Fe₃VTa₂ in R3̄m was studied in DFT-LDA (remark: doubtful), where its elastic tensor component C44 equals 79.72 GPa, its VRH Poisson's ratio equals 0.327, its longitudinal sound velocity v_l (polycrystalline) equals 5.774 km/s, its shear sound speed (polycrystalline) equals 2.929 km/s and its Debye temperature Θ_D from the average sound velocity equals 421.3 K.
Within DFT-LDA, B1 tantalum monocarbide is found to have a heat of formation of -0.7 eV per atom. In the lab, it shows a formation enthalpy of -144.1 kJ/mol (compiled thermochemical value).
Within GGA-PBEsol, BiSnIn₃ in P2₁/m is found to have a heat of formation of 0.0 eV per atom.
ZnCd7SeTe7 in Pmm2 was studied in r²SCAN, where its mean atomic volume equals 34 Å³/atom.
Within HSE06+D3(BJ), SnCuO₂ in C2/m (-4.5% (010) biaxial strain) is found to have a net spin moment of 0.0 Bohr magnetons per atom.
Sn₉CuAg₂ in C2/m (in the unit cell of Ag₂CuIn₉) was studied in GGA-PBEsol, where its computed VBM–CBM gap equals 0.0 eV.
Al₅Ga₃PAs₇ in R3m (pressure: 1.5 GPa) was studied in HSE, where its a-axis lattice constant equals 3.970 angstrom, its c equals 77.77 angstrom, its ρ equals 4.221 g/cm^3, its avg. NN distance r_NN equals 2.423 angstrom, its minimum first-shell distance around Ga equals 2.361 angstrom and its longest Ga bond length in the first coordination shell equals 2.444 angstrom.
BiIn₂LiSe₂ in I4̄m2 was studied in r2SCAN+SOC, where its mean atomic volume equals 30 Å³/atom.
ZnCdBeSe₃ in Imm2 (-1.2% strain applied along the [010] axis) was studied in DD-r2SCANH, where its computed smallest direct gap equals 2.690 eV.
Within GGA-PBEsol, RbTlHg2Sb2 in P-3m1 is found to have a ρ of 7.828 g/cm^3, an avg. NN distance r_NN of 3.097 angstrom, an a-axis lattice constant of 4.842 angstrom, a c of 9.763 angstrom and an average nearest-neighbor distance at the 12-coordinate Rb site of 3.887 angstrom.
Bi2Te3-type diindium tritelluride was studied in HSE06+D3(BJ), where its mean atomic volume equals 29 Å³/atom. As measured, In2Te3 (F-43m) has a volume of 35.18 Å³/atom (diffraction).
Within r2SCAN+D3(BJ), C₁₅H₁₀O₂ in P1̄ (pressure: 1.5 GPa) is found to have a m_h* (harmonic average over directions) of 1.731 m_e.
Within GGA-PBEsol, OsMg₆S₆O₂ in I4/mmm is found to have a net spin moment of 0.1 Bohr magnetons per atom.
Within r²SCAN, PtNi in P2/m (+1% strain applied along the [001] axis) is found to have a net spin moment of 0.6 Bohr magnetons per atom. As measured, unstrained PtNi (disordered, Fm-3m) has a saturation moment per atom of 0.25 μB (disordered, vibrating sample magnetometer).
SnTi₄SiC₂ in P6̄m2 (uniaxially strained by +1% along [112̄0], zero transverse strain) was studied in GGA-PBEsol, where its near-Fermi-level density of states (DOS, window half-width ≈ 0.2 eV) equals 0.404 states/eV per atom, its strain energy per atom equals 1.163 meV per atom and its axial stress under uniaxial loading (tensile positive) equals 2.836 GPa.
Within PET-OMAD-S (machine-learned potential), Hf3Zr3Ta2N2 in Fmmm is found to have a heat of formation of -0.8 eV per atom.
Within r2SCAN+D3(BJ), Bi₄Cu₂Ba in Cmmm (-1.6% (010) biaxial strain) is found to have a near-Fermi-level density of states (DOS, window half-width ≈ 0.2 eV) of 0.429 states/eV per atom, a strain energy per atom of 4.723 meV per atom and a mean in-plane stress σ_∥ (positive = tensile) of -1.586 GPa.
Within r²SCAN, V₄Co₃CdO₁₂ in Im3̄ is found to have a largest single-site spin moment (m_max) of 2.475 Bohr magnetons.
vanadium diarsenide in I4/mmm was studied in r²SCAN, where its ρ equals 7.297 g/cm^3, its avg. NN distance r_NN equals 2.640 angstrom, its a-axis lattice constant equals 3.299 angstrom, its c equals 8.398 angstrom and its average nearest-neighbor distance at the 10-coordinate As site equals 2.748 angstrom.
MgCuLuAs₂ in P3m1 was studied in r²SCAN, where its computed VBM–CBM gap equals 0.5 eV.
Within HSE, Cu₃K₂RbP₂ in R3̄m (+2.25% strain applied along the [112̄0] axis) is found to have a computed VBM–CBM gap of 2.0 eV.
potassium metathiosilicate in C2/m was studied in GGA-PBEsol, where its static dielectric constant κ equals 8.
Within rSCAN, Pd₅Pt₂Co in I4/mmm (without spin polarization) is found to have a near-Fermi-level density of states (DOS, window half-width ≈ 0.4 eV) of 1.796 states/eV per atom.
Within SevenNet-l3i5 (machine-learned potential), Ag₅Ta in P4/mmm is found to have a mean atomic volume of 18 Å³/atom.
AlNi₅Fe in P4/mmm was studied in r²SCAN (remark: not the ground state; doubtful), where its incompressibility equals 164 GPa.
AgScCs₂F₆ in Fm3̄m was studied in DD-r2SCANH, where its computed smallest direct gap equals 8.337 eV.
Within SevenNet-l3i5 (machine-learned potential), SnCd₄Te₅ in R3̄m is found to have an elastic tensor component C44 of 19.78 GPa, a VRH Poisson's ratio of 0.324, a longitudinal sound velocity v_l (polycrystalline) of 3.213 km/s, a shear sound speed (polycrystalline) of 1.640 km/s and a Debye temperature Θ_D from the average sound velocity of 176.8 K.
OsBaF₆ in R3̄ was studied in HSE (remark: without LO-TO splitting), where its maximum zone-center phonon frequency (no LO-TO splitting) equals 638 1/cm.
Mn2S3 in R-3c (-1.5% biaxial strain in the (0001) plane) was studied in HSE, where its net spin moment equals 0.0 Bohr magnetons per atom.
NbVO5 in P4/nmm (+1% uniaxial strain along [001]) was studied in GGA-PBEsol, where its m_h* (harmonic average over directions) equals 2.077 m_e.
Within MGGAC, 2H-cesium nickel trifluoride (FM ordering) is found to have a largest single-site spin moment (m_max) of 1.762 Bohr magnetons. Experimentally, CsNiF3 (P63/mmc) has an ordered moment of 2.26 μB (for Ni, neutron diffraction).
Cd₃S₂Te in Cm ((001) plane strained biaxially by +4.5%, remaining dimensions unchanged) was studied in HSE, where its computed smallest direct gap equals 1.284 eV, its m_h* (harmonic average over directions) equals 0.342 m_e, its strain energy per atom equals 36.64 meV per atom and its mean in-plane stress σ_∥ (positive = tensile) equals 4.349 GPa.